Computed values

According to MACE-MPA-0+D3(BJ) (machine-learned potential), a neutral N vacancy (V_{N}) (next to 3 Ge) in ordered Ge2.5Si0.5N4 (I-4) (28-atom supercell, referenced to the pure elements) has an energy of formation of 1.96 eV. According to DFT (PBE), neutral interstitial O (O_{i}) in Cu4O3 (I4_1/amd) (28-atom simulation cell) has a largest host-atom relaxation distance of 0.171 Å. At the WC level, the (10-11) surface plane of In (indium) (R-3m) (8.6 Å thick film) shows an electron work function of 3.95 eV. In the lab, In (I4/mmm) shows a work function of 4.1 eV (approximate). According to DFT (PBE), the (100) surface of TeSe (C2) (16.7 Å film) has an electron affinity of 4.82 eV. According to PBE+D3(BJ), TiSSe (P6_3mc) has a volume per atom of 19.7 Å³/atom. According to DFT (r2SCAN), neutral interstitial Mg (Mg_{i}) in B1 magnesium selenide (32-atom simulation cell) (remark: doubtful: the moment doesn't fit the electron count, so bands are partly filled on this k-mesh) has a calculated widest DOS gap near the Fermi level E_F of 2.207 eV and a calculated gap between the highest occupied and lowest unoccupied levels of 0.000 eV. In the lab, undoped MgSe (zincblende, F-43m) shows a band gap of 4.0 eV. At the DFT (PBEsol) level, L21 FeCo2In shows a formation energy from the elements of 0.05 eV/atom. At the DFT (PBEsol) level, Sb substituting for Ge in Ge3Si3N8 (P-6) (1 in 6) (remark: doubtful) shows a total spin magnetic moment of the cell of 0.500 Bohr magnetons and a largest local spin magnetic moment μ_spin of 0.090 Bohr magnetons. According to HSE06@PBE, ordered Ga0.25Al0.75As (Amm2) has a calculated electronic band gap of 1.89 eV. In experiments on Ga0.25Al0.75As (alloy, F-43m), the band gap is 2.0 eV (300 K, indirect, Schottky barrier photoresponse). At the DFT (PBE) level, the (100) surface of SnGeO4 (Pmn21) (7.7 Å film) shows an ionization potential (IP) of 6.66 eV. According to rev-vdW-DF2, 1T-TiSe2 (P-3m1) has a volume per atom of 21.5 Å³/atom. When it is measured, the volume is 21.80 Å³/atom (diffraction). At the PET-OMat-S (machine-learned potential) level, ScZn2 (I41/amd) shows a lowest Γ-point phonon frequency excluding acoustic modes (imaginary reported as negative) of 63.87 cm⁻¹.